Computed values

| crystal | space group | case | method | remark | result | measured |
|---|---|---|---|---|---|---|
| AgGaAsCl | #24 | - | DFT-PBE | - | polycrystalline shear modulus in the Voigt-Reuss-Hill approximation 13.04 GPa; VRH Young's modulus 32.96 GPa; Poisson's ratio from the Hill-averaged bulk and shear moduli 0.264; vL (polycrystal) 2.994 km s⁻¹; shear sound speed (polycrystalline) 1.695 km s⁻¹ | - |
| yttrium tantalate | #115 | - | hybrid DFT (HSE06) | - | calculated smallest direct gap 4.248 eV | YTaO4 (C2/c): band gap = 5.0 eV (transmittance) |
| Nb2VN3 | Immm | - | DFT-PBE | - | average DOS within approximately ±0.2 eV of the Fermi level 0.574 states/eV per atom; spin polarisation of the electronic states near the Fermi level 20.22 %; largest atomic spin magnetic moment 0.972 μ_B | - |
| TiTaC2 | #12 | - | TPSS | - | average DOS within approximately ±0.2 eV of the Fermi level 0.290 states/eV per atom | - |
| TiFe2Co2Ni7 | #115 | - | DFT-PBEsol | - | calculated energy band gap 0.00 eV | - |
| MoNbCrN3 | #44 | - | optB88-vdW | - | average DOS within approximately ±0.2 eV of the Fermi level 0.435 states/eV per atom; spin polarisation of the electronic states near the Fermi level 23.14 %; largest atomic spin magnetic moment 2.526 μ_B | - |
| InGaO3 | #155 | ε_biax = -2.25% in the (0001) plane | DFT-PBE | - | average electron effective mass 0.18 m₀ | - |
| calcite-type vanadium borate | - | - | PW91 | - | average DOS within approximately ±0.2 eV of the Fermi level 0.390 states/eV per atom; spin polarisation of the electronic states near the Fermi level 100 %; largest atomic spin magnetic moment 1.903 μ_B | - |
| TiAlO3 | #194 | - | SCAN | doubtful: it includes the strain energy of another functional's geometry | formation energy -3.02 eV per atom | - |
| Sr2ZrRuO6 | #87 | - | DFT-PBE | - | volume 13.4 Å³/atom | - |
| Ru4Co | R-3m | - | PET-OMat-S (machine-learned potential) | - | polycrystalline shear modulus in the Voigt-Reuss-Hill approximation 150.0 GPa; VRH Young's modulus 376.3 GPa; elastic stiffness c11 496.6 GPa; elastic stiffness c12 159.1 GPa; elastic stiffness c13 114.8 GPa; elastic stiffness c33 523.2 GPa | - |
| GeSi5N8 | #6 | ε_biax = -3% in the (010) plane | PET-OMAD-S (machine-learned potential) | - | volume 10.3 Å³/atom | - |